Relaxed structures from a DFT study of Rh on Ge's site in GeSe2 (I-42d)

They can include metastable forms and reference structures, such as a clean host or a free molecule. Learned potentials proposed many of the starting structures, and made any amorphous part.

A periodic cell (Ge31RhSe64, charge -1), relaxed in r2SCAN+rVV10:
96
Lattice="0 -11.5864 -9.6418 -11.5864 0 -9.6418 11.5864 0 -9.6418" pbc="T T T"
Se -1.5 -10.132 -25.406
Se 1.445 -10.141 -22.96
Se -4.316 -10.137 -22.895
Se -1.444 -7.248 -22.944
Ge 2.882 -11.562 -21.722
Ge -2.844 -5.792 -21.701
Se -7.187 -10.223 -20.52
Se -1.442 -10.156 -20.502
Se 4.289 -10.114 -20.485
Se 1.476 -7.25 -20.533
Se -4.329 -7.219 -20.534
Se -1.393 -4.367 -20.482
Ge 0.005 -11.582 -19.283
Ge 5.752 -11.546 -19.284
Ge 0.057 -5.817 -19.289
Ge 5.798 -5.789 -19.264
Se -10.309 -10.247 -18.277
Se -1.264 -1.332 -18.272
Se -7.236 -7.248 -18.16
Se -4.342 -4.323 -18.161
Se -4.325 -10.144 -18.089
Se 1.443 -10.144 -18.066
Se 7.16 -10.085 -18.051
Se -1.416 -7.257 -18.106
Se 4.315 -7.196 -18.051
Se 1.503 -4.441 -18.031
Ge 0.046 -2.843 -17.015
Ge -5.807 -8.698 -16.939
Ge -0.01 -8.707 -16.865
Ge 5.71 -8.675 -16.819
Se -7.291 -10.138 -15.776
Se -10.173 -7.296 -15.768
Se -4.367 -7.236 -15.754
Se -7.217 -4.345 -15.756
Se -1.405 -4.285 -15.772
Se -4.289 -1.444 -15.773
Se 1.512 -1.446 -15.76
Se -1.482 -10.127 -15.678
Se 4.293 -10.156 -15.621
Se 1.429 -7.314 -15.598
Se 7.189 -7.249 -15.626
Se 4.405 -4.326 -15.631
Ge -8.715 -8.694 -14.545
Ge -2.947 -8.67 -14.506
Ge 8.694 -8.702 -14.499
Ge -8.634 -2.912 -14.506
Ge -2.859 -2.885 -14.545
Ge 2.909 -2.873 -14.495
Ge 2.824 -8.783 -14.36
Se -4.419 -10.116 -13.368
Se -7.164 -1.46 -13.372
Se -7.256 -7.263 -13.333
Se -1.502 -7.213 -13.318
Se -10.077 -4.367 -13.314
Se -4.32 -4.312 -13.331
Se 1.456 -4.322 -13.298
Se -1.435 -1.434 -13.319
Se 4.33 -1.434 -13.253
Se 4.271 -7.286 -13.217
Se 7.324 -4.285 -13.213
Se 1.448 -10.28 -13.119
Ge -8.657 -5.808 -12.085
Ge -2.923 -5.774 -12.086
Ge 2.852 -5.785 -12.06
Ge -2.874 -0.016 -12.08
Ge -2.955 -11.397 -11.99
Ge -8.624 -0.179 -11.991
Se -4.352 -7.216 -10.858
Se -7.228 -4.365 -10.857
Se 4.331 -4.356 -10.887
Se -1.473 -4.33 -10.889
Se 1.448 -1.422 -10.864
Se 7.193 -1.354 -10.879
Se 1.399 -7.209 -10.843
Se -4.285 -1.465 -10.849
Se -1.736 -9.98 -10.604
Se -9.843 -1.594 -10.605
Rh 0.002 -11.581 -10.087
Ge 5.798 -5.786 -9.694
Ge -0.048 -5.76 -9.647
Ge -5.742 -0.032 -9.645
Se 1.426 -4.318 -8.468
Se -1.491 -7.138 -8.387
Se -4.304 -4.378 -8.416
Se -7.152 -1.489 -8.408
Se -1.433 -1.431 -8.421
Se 4.334 -1.429 -8.441
Ge -0.031 -8.738 -7.376
Ge 5.813 -2.882 -7.294
Ge -5.7 -2.903 -7.182
Ge 0.017 -2.874 -7.223
Se -1.425 -4.264 -5.959
Se 1.484 -1.453 -6.032
Se -4.287 -1.421 -5.978
Ge -2.815 -2.792 -4.719
Se -1.441 -1.29 -3.482

A periodic cell (Ge31RhSe64, charge +1), relaxed in r2SCAN+rVV10:
96
Lattice="0 -11.5864 -9.6418 -11.5864 0 -9.6418 11.5864 0 -9.6418" pbc="T T T"
Se -1.441 -10.126 -25.302
Ge -2.898 -8.687 -24.092
Ge 2.888 -8.684 -24.101
Se -4.338 -10.149 -22.909
Se 1.45 -10.127 -22.896
Se -1.455 -7.236 -22.901
Ge 2.893 -11.585 -21.7
Se -1.45 -10.152 -20.491
Se 4.354 -10.151 -20.501
Se -7.272 -10.141 -20.465
Se -4.342 -7.221 -20.5
Se 1.456 -7.232 -20.488
Se -1.432 -4.354 -20.503
Ge -5.791 -11.581 -19.286
Ge 0.001 -11.585 -19.282
Ge 5.791 -11.585 -19.284
Ge 0.009 -5.793 -19.289
Ge 5.794 -5.789 -19.269
Se 7.239 -10.151 -18.074
Se -10.178 -10.147 -18.126
Se -4.351 -10.13 -18.093
Se 1.44 -10.134 -18.079
Se -7.233 -7.238 -18.09
Se -1.43 -7.224 -18.073
Se 4.361 -7.245 -18.071
Se -4.349 -4.339 -18.095
Se 1.454 -4.312 -18.114
Se -1.409 -1.436 -18.123
Ge -5.801 -8.695 -16.89
Ge -0.001 -8.692 -16.875
Ge 5.806 -8.686 -16.871
Ge 11.577 -8.668 -16.856
Ge 0.011 -2.92 -16.859
Ge 5.782 -2.898 -16.873
Se -7.285 -10.129 -15.706
Se -1.462 -10.129 -15.676
Se 4.344 -10.122 -15.679
Se -4.37 -7.255 -15.662
Se -10.133 -7.233 -15.674
Se 1.429 -7.248 -15.655
Se 7.247 -7.25 -15.661
Se -1.456 -4.356 -15.68
Se -7.221 -4.326 -15.662
Se 4.338 -4.334 -15.665
Se -4.3 -1.458 -15.703
Se 1.441 -1.461 -15.661
Ge -2.905 -8.69 -14.471
Ge 2.9 -8.683 -14.475
Ge -2.884 -2.901 -14.459
Ge 2.902 -2.895 -14.45
Se -4.367 -10.112 -13.253
Se 1.461 -10.144 -13.27
Se -7.252 -7.222 -13.28
Se 4.342 -7.243 -13.269
Se -4.33 -4.36 -13.275
Se 1.46 -4.342 -13.251
Se 7.245 -4.335 -13.264
Se -1.447 -1.455 -13.256
Se 4.341 -1.432 -13.268
Se -1.453 -7.277 -13.23
Se -10.13 -4.302 -13.224
Se -7.223 -1.467 -13.247
Ge -2.926 -11.583 -12.084
Ge 2.924 -11.58 -12.083
Ge 2.9 -5.803 -12.062
Ge 8.687 -5.783 -12.066
Ge -2.892 -0.001 -12.059
Ge -8.69 -5.79 -12.05
Ge -2.894 -5.796 -12.046
Se 1.43 -7.231 -10.857
Se 4.335 -4.36 -10.853
Se -4.357 -1.43 -10.86
Se 1.448 -1.433 -10.851
Se -1.442 -10.176 -10.806
Se -4.347 -7.223 -10.84
Se -7.242 -4.359 -10.842
Se -1.457 -4.353 -10.84
Se -10.152 -1.404 -10.813
Se 7.273 -1.435 -10.823
Ge 5.793 -5.789 -9.655
Rh -0.002 -11.585 -9.649
Ge -0.005 -5.79 -9.642
Se -1.448 -7.27 -8.467
Se 1.436 -4.357 -8.429
Se -4.356 -4.336 -8.432
Se 4.354 -1.45 -8.445
Se -7.238 -1.429 -8.431
Se -1.438 -1.446 -8.433
Ge 0.001 -2.894 -7.233
Ge 5.802 -2.89 -7.246
Se -1.435 -4.334 -6.017
Se -4.348 -1.46 -6.035
Se 1.459 -1.455 -6.034
Ge -2.9 -2.898 -4.834
Ge 2.905 -2.89 -4.826
Se -1.465 -1.43 -3.635

A periodic cell (Ge31RhSe64, charge -3), relaxed in r2SCAN+rVV10:
96
Lattice="0 -11.5864 -9.6418 -11.5864 0 -9.6418 11.5864 0 -9.6418" pbc="T T T"
Se -1.483 -10.178 -25.394
Se -4.299 -10.115 -22.885
Se 1.476 -10.126 -22.938
Se -1.411 -7.259 -22.924
Ge -2.849 -11.572 -21.708
Ge 2.922 -11.558 -21.717
Ge -2.823 -5.804 -21.691
Se -7.238 -10.284 -20.56
Se -1.409 -10.133 -20.488
Se 4.338 -10.122 -20.483
Se -4.294 -7.214 -20.482
Se 1.471 -7.216 -20.503
Se -1.383 -4.343 -20.493
Ge -5.726 -11.565 -19.299
Ge 5.837 -11.554 -19.311
Ge 0.05 -11.544 -19.258
Ge 0.026 -5.798 -19.251
Se -10.237 -10.241 -18.37
Se 7.234 -10.037 -18.161
Se -1.281 -1.276 -18.175
Se -4.288 -10.116 -18.083
Se -1.409 -7.314 -18.134
Se -7.18 -7.247 -18.144
Se -4.284 -4.315 -18.098
Se 1.479 -10.126 -18.03
Se 4.367 -7.168 -18.033
Se 1.418 -4.446 -17.93
Ge -0.042 -2.801 -16.966
Ge -5.759 -8.683 -16.907
Ge 5.752 -8.716 -16.838
Ge 0.092 -8.604 -16.808
Se -10.169 -7.352 -15.796
Se -7.202 -4.348 -15.768
Se 1.513 -1.438 -15.762
Se -7.247 -10.126 -15.747
Se 1.577 -7.257 -15.659
Se 7.288 -7.26 -15.713
Se -4.311 -7.247 -15.701
Se -4.323 -1.435 -15.675
Se -1.357 -10.092 -15.642
Se 4.386 -10.072 -15.571
Se -1.377 -4.289 -15.647
Se 4.443 -4.295 -15.645
Ge -8.691 -8.686 -14.535
Ge -2.868 -8.693 -14.476
Ge 8.729 -8.702 -14.513
Ge -8.618 -2.919 -14.511
Ge -2.862 -2.881 -14.492
Ge 2.925 -2.849 -14.51
Ge 2.77 -8.846 -14.101
Se -4.346 -10.153 -13.369
Se 4.39 -7.069 -13.416
Se -7.226 -1.398 -13.402
Se -7.254 -7.241 -13.308
Se -1.442 -7.199 -13.313
Se -10.083 -4.372 -13.336
Se 7.323 -4.37 -13.262
Se -4.314 -4.295 -13.251
Se -1.421 -1.438 -13.275
Se 4.364 -1.409 -13.281
Se 1.522 -4.256 -13.23
Se 0.961 -10.663 -12.277
Ge -8.668 -5.785 -12.068
Ge -2.88 -5.782 -12.083
Ge 3.001 -5.752 -12.103
Ge -2.898 -11.463 -11.988
Ge -8.731 -0.372 -11.835
Se 7.173 -1.416 -10.963
Se -4.319 -7.226 -10.871
Se 1.535 -7.225 -10.909
Se -1.401 -4.37 -10.883
Se -7.215 -4.346 -10.862
Se 1.463 -1.399 -10.865
Se 4.367 -4.302 -10.792
Se -4.261 -1.431 -10.833
Se -1.74 -10.065 -10.576
Se -9.749 -1.823 -10.344
Ge 0.05 -5.83 -9.692
Ge 5.847 -5.752 -9.661
Ge -5.769 -5.794 -9.645
Se -4.291 -4.355 -8.459
Se 1.45 -4.324 -8.488
Se -1.404 -7.191 -8.427
Se -7.104 -1.445 -8.4
Se -1.404 -1.431 -8.449
Se 4.402 -1.399 -8.431
Ge 0.015 -8.846 -7.411
Ge 5.845 -2.87 -7.267
Ge -5.667 -2.879 -7.198
Ge 0.023 -2.891 -7.243
Se 1.505 -1.475 -6.061
Se -1.417 -4.292 -5.993
Se -4.239 -1.449 -5.965
Ge -2.792 -2.836 -4.696
Se -1.365 -1.344 -3.497
Rh 0.128 -0.087 -0.544

A periodic cell (Ge31RhSe64, charge -2, atomic moments summing to 0.7 μB), relaxed in r2SCAN+rVV10:
96
Lattice="0 -11.5864 -9.6418 -11.5864 0 -9.6418 11.5864 0 -9.6418" pbc="T T T"
Se -1.479 -10.147 -25.393
Ge -2.87 -8.705 -24.13
Se -4.298 -10.145 -22.882
Se 1.469 -10.129 -22.938
Se -1.417 -7.255 -22.927
Ge 2.908 -11.557 -21.706
Ge -2.818 -5.8 -21.684
Se -7.164 -10.301 -20.509
Se -1.417 -10.15 -20.492
Se 4.316 -10.112 -20.47
Se -4.314 -7.222 -20.523
Se 1.482 -7.237 -20.516
Se -1.371 -4.357 -20.474
Ge 0.036 -11.564 -19.263
Ge 5.8 -11.54 -19.282
Ge 0.046 -5.82 -19.258
Ge 5.823 -5.808 -19.253
Se -10.213 -10.18 -18.301
Se -1.184 -1.244 -18.302
Se -7.197 -7.27 -18.158
Se -4.268 -10.132 -18.055
Se 7.196 -10.049 -18.084
Se -1.425 -7.302 -18.137
Se -4.313 -4.335 -18.133
Se 1.458 -10.131 -18.038
Se 4.349 -7.192 -18.026
Se 1.457 -4.485 -17.929
Ge 0.016 -2.787 -17.02
Ge -5.768 -8.696 -16.914
Ge 5.712 -8.711 -16.785
Ge 0.031 -8.65 -16.834
Se -10.157 -7.31 -15.76
Se -7.197 -4.353 -15.77
Se 1.531 -1.434 -15.763
Se -7.252 -10.129 -15.743
Se -4.335 -7.247 -15.711
Se -1.382 -4.253 -15.744
Se -4.296 -1.437 -15.742
Se -1.399 -10.101 -15.621
Se 4.306 -10.118 -15.556
Se 1.487 -7.281 -15.626
Se 7.225 -7.263 -15.631
Se 4.427 -4.332 -15.596
Ge -8.691 -8.687 -14.526
Ge -2.895 -8.671 -14.464
Ge -8.602 -2.928 -14.5
Ge -2.855 -2.878 -14.53
Ge 2.915 -2.864 -14.488
Ge 2.664 -8.881 -14.174
Se -7.146 -1.453 -13.394
Se -4.363 -10.123 -13.328
Se -7.24 -7.258 -13.301
Se -1.462 -7.165 -13.327
Se 4.262 -7.247 -13.283
Se -10.06 -4.354 -13.293
Se -4.311 -4.288 -13.287
Se 1.477 -4.294 -13.263
Se -1.417 -1.435 -13.311
Se 4.348 -1.423 -13.255
Se 7.337 -4.325 -13.216
Se 1.122 -10.634 -12.408
Ge -8.644 -5.798 -12.059
Ge -2.9 -5.764 -12.077
Ge 2.912 -5.774 -12.07
Ge -2.845 -0.014 -12.068
Ge -2.895 -11.422 -11.961
Ge -8.6 -0.372 -11.84
Se -4.317 -7.227 -10.855
Se 1.445 -7.196 -10.852
Se -1.444 -4.327 -10.875
Se 4.358 -4.336 -10.852
Se 1.459 -1.414 -10.859
Se 7.191 -1.371 -10.91
Se -7.194 -4.362 -10.842
Se -4.232 -1.474 -10.82
Se -1.698 -10.004 -10.585
Se -9.726 -1.759 -10.374
Rh 0.227 -11.548 -10.215
Ge 5.823 -5.781 -9.683
Ge -0.012 -5.769 -9.648
Ge -5.674 -0.032 -9.608
Se 1.436 -4.301 -8.463
Se -1.448 -7.151 -8.383
Se -4.28 -4.388 -8.407
Se -7.08 -1.472 -8.351
Se -1.41 -1.423 -8.414
Se 4.374 -1.426 -8.447
Ge 0.001 -8.77 -7.374
Ge 5.838 -2.88 -7.289
Ge 0.033 -2.86 -7.204
Ge -5.662 -2.925 -7.145
Se 1.526 -1.454 -6.02
Se -1.39 -4.267 -5.94
Se -4.255 -1.447 -5.943
Ge -2.79 -2.814 -4.681
Se -1.388 -1.319 -3.482

A periodic cell (Ge31RhSe64, atomic moments summing to 0.8 μB), relaxed in r2SCAN+rVV10:
96
Lattice="0 -11.5864 -9.6418 -11.5864 0 -9.6418 11.5864 0 -9.6418" pbc="T T T"
Se -1.464 -10.134 -25.349
Ge -2.888 -8.698 -24.114
Se -4.327 -10.142 -22.903
Se 1.445 -10.133 -22.917
Se -1.448 -7.241 -22.918
Ge 2.882 -11.58 -21.705
Se -7.216 -10.168 -20.499
Se -1.445 -10.148 -20.495
Se 4.318 -10.133 -20.496
Se -4.343 -7.224 -20.516
Se 1.45 -7.237 -20.509
Se -1.433 -4.356 -20.503
Ge 5.759 -11.579 -19.292
Ge 0.014 -5.794 -19.296
Se -10.234 -10.197 -18.205
Se -1.354 -1.382 -18.204
Se -4.339 -10.126 -18.085
Se 1.433 -10.134 -18.078
Se 7.203 -10.144 -18.076
Se -7.239 -7.239 -18.118
Se -1.427 -7.238 -18.089
Se 4.348 -7.237 -18.078
Se -4.353 -4.335 -18.123
Se 1.458 -4.349 -18.094
Ge -5.807 -8.689 -16.905
Ge -0.006 -8.692 -16.868
Ge 5.778 -8.685 -16.862
Ge 0.008 -2.868 -16.934
Se -7.286 -10.129 -15.73
Se -1.468 -10.122 -15.674
Se 4.337 -10.138 -15.662
Se -10.157 -7.271 -15.714
Se 7.239 -7.256 -15.663
Se -4.374 -7.237 -15.701
Se -7.219 -4.34 -15.7
Se -1.439 -4.313 -15.721
Se 4.341 -4.329 -15.669
Se -4.307 -1.452 -15.726
Se 1.461 -1.448 -15.707
Se 1.44 -7.274 -15.638
Ge -8.708 -8.691 -14.492
Ge -2.93 -8.677 -14.49
Ge -8.658 -2.901 -14.483
Ge -2.882 -2.891 -14.493
Ge 2.886 -2.885 -14.475
Ge 2.877 -8.729 -14.436
Se -4.402 -10.114 -13.323
Se 4.315 -7.257 -13.257
Se -7.262 -7.246 -13.287
Se -1.479 -7.245 -13.276
Se -10.11 -4.332 -13.269
Se -4.328 -4.332 -13.285
Se 1.444 -4.337 -13.276
Se 7.267 -4.321 -13.254
Se -7.185 -1.464 -13.319
Se -1.447 -1.447 -13.279
Se 4.324 -1.438 -13.267
Se 1.474 -10.2 -13.203
Ge -8.684 -5.795 -12.063
Ge -2.905 -5.787 -12.065
Ge 2.88 -5.792 -12.072
Ge 8.7 -5.79 -12.07
Ge -2.884 -0.005 -12.063
Ge -2.961 -11.502 -12.044
Ge -8.626 -0.076 -12.041
Se -4.354 -7.227 -10.861
Se 1.427 -7.225 -10.864
Se -7.236 -4.357 -10.857
Se 4.332 -4.355 -10.873
Se -1.457 -4.348 -10.862
Se -4.322 -1.448 -10.853
Se 1.441 -1.437 -10.857
Se 7.213 -1.412 -10.864
Se -1.62 -10.058 -10.727
Se -9.973 -1.515 -10.727
Rh -0.004 -11.58 -9.881
Ge -0.016 -5.789 -9.651
Ge 5.79 -5.788 -9.673
Ge -5.794 -5.792 -9.642
Ge -5.759 -0.002 -9.647
Ge 0 0.001 -9.643
Se -1.464 -7.229 -8.447
Se -4.35 -4.346 -8.438
Se 1.426 -4.342 -8.449
Se 4.336 -1.45 -8.442
Se -7.205 -1.436 -8.431
Se -1.433 -1.446 -8.431
Ge -0.012 -8.714 -7.292
Ge 5.803 -2.89 -7.263
Ge -5.781 -2.9 -7.222
Ge 0.006 -2.891 -7.225
Se -1.443 -4.308 -5.998
Se 1.463 -1.459 -6.027
Se -4.342 -1.448 -6.019
Ge -2.877 -2.853 -4.793
Se -1.475 -1.378 -3.565

A periodic cell (Ge31RhSe64, charge +2, atomic moments summing to 0.7 μB), relaxed in r2SCAN+rVV10:
96
Lattice="0 -11.5864 -9.6418 -11.5864 0 -9.6418 11.5864 0 -9.6418" pbc="T T T"
Se -1.422 -10.125 -25.253
Ge -2.91 -8.679 -24.078
Ge 2.886 -8.68 -24.094
Se -4.34 -10.161 -22.907
Se 1.456 -10.123 -22.878
Se -1.458 -7.235 -22.89
Ge 2.897 -11.584 -21.68
Ge 2.899 -5.783 -21.681
Se -1.454 -10.148 -20.485
Se 4.371 -10.143 -20.5
Se -4.34 -7.229 -20.495
Se 1.457 -7.23 -20.486
Se -1.429 -4.34 -20.503
Se -7.306 -10.136 -20.431
Ge 5.794 -11.585 -19.276
Ge 0.005 -5.791 -19.293
Ge 5.796 -5.791 -19.274
Se -10.183 -10.188 -18.088
Se 7.244 -10.154 -18.064
Se -4.361 -10.136 -18.087
Se 1.435 -10.133 -18.077
Se -7.235 -7.232 -18.083
Se -1.434 -7.209 -18.062
Se 4.363 -7.243 -18.071
Se -4.351 -4.349 -18.088
Se 1.456 -4.281 -18.144
Se -1.399 -1.4 -18.082
Ge -5.805 -8.696 -16.887
Ge -0.006 -8.689 -16.875
Ge 5.803 -8.685 -16.869
Ge 5.782 -2.897 -16.872
Ge 11.562 -8.657 -16.832
Ge 0.03 -2.933 -16.83
Se -7.308 -10.131 -15.718
Se -1.47 -10.137 -15.69
Se 4.344 -10.132 -15.684
Se -4.381 -7.253 -15.654
Se -10.129 -7.227 -15.676
Se 7.252 -7.247 -15.668
Se -1.457 -4.365 -15.683
Se -7.205 -4.33 -15.652
Se 4.333 -4.337 -15.674
Se -4.276 -1.457 -15.711
Se 1.416 -7.244 -15.645
Se 1.424 -1.46 -15.61
Ge -2.911 -8.7 -14.483
Ge 2.909 -8.675 -14.488
Ge -2.879 -2.91 -14.454
Ge 2.914 -2.908 -14.436
Se 1.468 -10.156 -13.301
Se -7.255 -7.208 -13.287
Se -4.327 -4.377 -13.284
Se 4.342 -1.423 -13.266
Se -4.371 -10.11 -13.247
Se -1.464 -7.305 -13.212
Se 4.335 -7.25 -13.25
Se -10.121 -4.276 -13.207
Se 1.457 -4.344 -13.243
Se 7.247 -4.328 -13.246
Se -7.22 -1.468 -13.247
Se -1.451 -1.464 -13.24
Ge 2.935 -11.568 -12.097
Ge 8.684 -5.782 -12.051
Ge -2.895 -5.802 -12.036
Ge 2.899 -5.802 -12.047
Ge -2.896 -0.006 -12.043
Se 1.427 -7.248 -10.859
Se -4.376 -1.443 -10.868
Se -1.419 -10.175 -10.828
Se -4.351 -7.234 -10.842
Se -7.232 -4.35 -10.844
Se -1.454 -4.36 -10.832
Se 4.332 -4.356 -10.843
Se -10.177 -1.406 -10.833
Se 1.452 -1.441 -10.843
Se 7.3 -1.443 -10.79
Rh -0.002 -11.584 -9.652
Ge 5.794 -5.792 -9.657
Ge 0 -5.798 -9.64
Ge -5.796 0.001 -9.644
Ge 0.001 0 -9.641
Se -1.455 -7.303 -8.492
Se 1.435 -4.373 -8.415
Se -4.36 -4.335 -8.431
Se -7.247 -1.426 -8.425
Se -1.437 -1.449 -8.432
Se 4.359 -1.446 -8.433
Ge 0.004 -2.895 -7.231
Ge 5.809 -2.89 -7.241
Se -1.425 -4.336 -6.004
Se -4.351 -1.452 -6.037
Se 1.465 -1.449 -6.041
Ge -2.911 -2.903 -4.842
Ge 2.911 -2.885 -4.839
Se -1.469 -1.419 -3.663
Ge -2.94 -0.012 -2.456

A periodic cell (Ge31RhSe64, charge -4, atomic moments summing to 0.7 μB), relaxed in r2SCAN+rVV10:
96
Lattice="0 -11.5864 -9.6418 -11.5864 0 -9.6418 11.5864 0 -9.6418" pbc="T T T"
Se -1.489 -10.174 -25.434
Se -4.304 -10.137 -22.891
Se 1.461 -10.14 -22.936
Se -1.458 -7.304 -22.889
Ge -2.847 -11.575 -21.703
Ge 2.896 -11.575 -21.714
Se -7.181 -10.24 -20.567
Se -1.398 -10.145 -20.483
Se 4.298 -10.129 -20.479
Se 1.435 -7.212 -20.514
Se -1.475 -4.366 -20.523
Se -4.318 -7.254 -20.402
Ge -5.733 -11.575 -19.288
Ge 5.777 -11.567 -19.295
Ge -5.768 -5.766 -19.275
Ge -0.023 -5.78 -19.285
Ge 0.035 -11.57 -19.235
Se -10.26 -10.286 -18.352
Se -1.346 -1.314 -18.295
Se 7.167 -10.067 -18.117
Se -1.41 -7.316 -18.123
Se -7.213 -7.238 -18.093
Se -4.321 -4.295 -18.095
Se -4.305 -10.138 -18.045
Se 1.476 -10.13 -18.036
Se 4.337 -7.185 -18.05
Se 1.39 -4.426 -17.985
Ge -0.055 -2.74 -17.041
Ge -5.776 -8.687 -16.892
Ge 5.702 -8.721 -16.817
Ge 0.089 -8.623 -16.807
Se 1.504 -1.409 -15.791
Se -7.234 -10.134 -15.711
Se -1.397 -10.084 -15.656
Se -10.194 -7.351 -15.74
Se 7.249 -7.282 -15.701
Se -4.328 -7.23 -15.713
Se -7.223 -4.324 -15.72
Se 4.377 -4.283 -15.704
Se -1.372 -4.238 -15.698
Se -4.33 -1.429 -15.669
Se 1.543 -7.259 -15.622
Se 4.325 -10.066 -15.528
Ge -8.7 -8.696 -14.524
Ge -2.885 -8.664 -14.483
Ge 8.723 -8.726 -14.527
Ge -8.656 -2.896 -14.475
Ge -2.858 -2.874 -14.498
Ge 2.901 -2.839 -14.532
Ge 8.853 -2.789 -14.077
Ge 2.792 -8.777 -14.047
Se -4.327 -10.168 -13.404
Se 4.414 -7.013 -13.383
Se 7.236 -4.519 -13.366
Se -7.233 -1.39 -13.377
Se -7.261 -7.271 -13.275
Se -1.446 -7.171 -13.333
Se -10.102 -4.403 -13.348
Se -1.419 -1.43 -13.283
Se 4.345 -1.415 -13.279
Se -4.302 -4.292 -13.247
Se 1.503 -4.255 -13.239
Se 1.059 -10.502 -12.402
Ge -8.679 -5.794 -12.068
Ge -2.876 -5.78 -12.063
Ge 8.657 -5.842 -12.074
Ge 2.986 -5.721 -12.079
Ge -2.87 -11.287 -11.859
Ge -8.711 -0.293 -11.828
Se -4.321 -7.226 -10.857
Se 1.524 -7.199 -10.887
Se -7.238 -4.352 -10.853
Se -1.403 -4.363 -10.866
Se 7.198 -1.335 -10.946
Se 4.356 -4.292 -10.759
Se -4.251 -1.431 -10.822
Se 1.452 -1.418 -10.847
Se -1.777 -9.862 -10.441
Se -9.789 -1.752 -10.427
Ge -5.78 -5.791 -9.633
Ge 0.065 -5.793 -9.648
Se 1.454 -4.258 -8.483
Se -7.121 -1.486 -8.46
Se -1.362 -7.143 -8.354
Se -4.303 -4.387 -8.425
Se -1.416 -1.424 -8.4
Se 4.35 -1.409 -8.402
Ge 0.06 -8.857 -7.424
Ge -5.66 -2.857 -7.181
Ge -0.03 -2.933 -7.175
Ge 5.817 -2.863 -7.244
Se -1.484 -4.301 -5.981
Se 1.442 -1.475 -6.008
Se -4.266 -1.5 -5.902
Se -1.047 -1.059 -2.857
Rh -0.013 -0.039 -0.73

A periodic cell (Ge15RhSe32, charge -3), relaxed in r2SCAN+rVV10 with forces of up to 0.10 eV/Å left:
48
Lattice="-11.5864 0 0 0 -11.5864 0 -5.7932 -5.7932 9.6418" pbc="T T T"
Ge -11.553 -5.818 0.079
Rh -11.63 -11.728 0.536
Se -1.782 -1.808 0.755
Se -10.117 -9.77 0.917
Se -4.316 -10.205 1.172
Se -7.152 -7.255 1.171
Se -4.278 -4.352 1.195
Se -1.44 -7.175 1.333
Se -7.203 -1.493 1.28
Se -10.272 -4.31 1.353
Ge -11.93 -2.809 2.279
Ge -11.495 -8.67 2.401
Ge -5.749 -8.737 2.374
Ge -5.751 -2.965 2.467
Se -10.63 -12.488 2.66
Se -4.258 -13.074 3.603
Se -7.221 -10.158 3.568
Se -4.326 -7.272 3.575
Se -12.938 -10.151 3.654
Se -7.107 -4.365 3.714
Se -10.172 -7.251 3.786
Se -12.937 -4.301 3.865
Ge -8.774 -14.302 4.629
Ge -14.435 -8.686 4.788
Ge -8.655 -8.736 4.838
Ge -14.507 -14.501 4.939
Se -9.994 -10.362 5.951
Se -9.975 -4.421 6.012
Se -13.07 -12.983 6.098
Se -4.314 -10.064 6.054
Se -7.235 -7.385 6.128
Se -13.135 -7.172 6.058
Se -7.101 -13.248 6.163
Se -4.399 -4.272 6.198
Ge -8.495 -11.738 7.201
Ge -14.468 -11.486 7.299
Ge -8.63 -5.79 7.295
Ge -14.618 -5.825 7.39
Se -10.239 -7.289 8.349
Se -10.079 -13.06 8.43
Se -7.164 -10.218 8.419
Se -7.044 -16.177 8.485
Se -13.043 -15.97 8.476
Se -12.94 -10.085 8.469
Se -15.771 -12.992 8.571
Se -16.012 -7.169 8.693
Ge -11.494 -11.585 9.622
Ge -11.595 -5.863 9.63

A periodic cell (Ge15RhSe32, charge +2, net moment 1 μB), relaxed in HSE06:
48
Lattice="-11.5864 0 0 0 -11.5864 0 -5.7932 -5.7932 9.6418" pbc="T T T"
Ge -11.577 -5.792 0.005
Se -10.215 -10.21 1.189
Se -4.368 -10.156 1.199
Se -7.22 -7.253 1.197
Se -1.438 -7.294 1.154
Se -10.147 -4.304 1.169
Se -4.381 -4.341 1.204
Se -7.244 -1.43 1.175
Se -1.392 -1.413 1.171
Ge -5.787 -8.683 2.399
Ge -11.556 -2.926 2.449
Ge -5.801 -2.87 2.38
Ge -11.625 -8.661 2.463
Se -4.294 -13.03 3.54
Se -10.153 -13.035 3.643
Se -7.252 -10.118 3.589
Se -10.124 -7.262 3.598
Se -4.324 -7.279 3.609
Se -13.069 -4.333 3.574
Se -7.223 -4.287 3.622
Se -12.992 -10.148 3.673
Ge -8.676 -14.464 4.831
Ge -8.675 -8.692 4.819
Ge -2.901 -8.708 4.829
Ge -2.912 -2.884 4.798
Se -13.077 -13.049 6.027
Se -10.091 -10.145 6.019
Se -13.045 -7.27 6.046
Se -7.253 -7.196 5.991
Se -4.354 -4.364 5.965
Se -10.136 -4.305 6.04
Se -7.247 -13.095 6.115
Se -4.338 -10.118 6.062
Ge -14.487 -11.595 7.244
Ge -14.451 -5.751 7.16
Ge -8.734 -5.806 7.187
Ge -8.677 -11.575 7.256
Se -15.94 -13.024 8.448
Se -10.122 -13.003 8.447
Se -13.037 -10.169 8.431
Se -7.212 -10.142 8.449
Se -15.98 -7.173 8.407
Se -7.201 -15.991 8.5
Se -13.085 -15.938 8.469
Se -10.094 -7.223 8.476
Ge -11.592 -11.587 9.64
Ge -11.594 -5.789 9.631
Rh -5.786 -5.813 9.631
